Ta4C3P [R-3m], at the lattice parameters of Zr4C3P
functional: PET-OMat-S (machine-learned potential)
B_0: 142 GPa

CuSnZn2O4 [Pmm2]
functional: MACE-MPA-0 (machine-learned potential)
B_0: 65 GPa

Al3B3Sb4As2 [P3m1]
functional: PET-OMAD-S (machine-learned potential)
B_0: 72 GPa

LaPdAl5 [P4/mmm]
functional: BLYP
B_0: 59 GPa

Fe6AlGe2 [P-62m]
functional: PBEsol
B_0: 171 GPa

ScTaMoIr [F-43m], at the lattice parameters of TiTaMoIr
functional: PET-OMat-S (machine-learned potential)
B_0: 240 GPa

KH [Fm-3m]
functional: PET-OMat-S (machine-learned potential)
B_0: 13 GPa
experimental value: bulk modulus = 15.6 GPa (powder, high-pressure X-ray diffraction)

Ge3SiC [Cm]
functional: SevenNet-l3i5 (machine-learned potential)
B_0: 93 GPa